Benchmark for (VO)2(SeO3)2·5H2O (C2/c)

Volume
- calculated, r2SCAN+U+rVV10: 9.97 Å³/atom
- expt.: 10.34 Å³/atom (120 K, diffraction)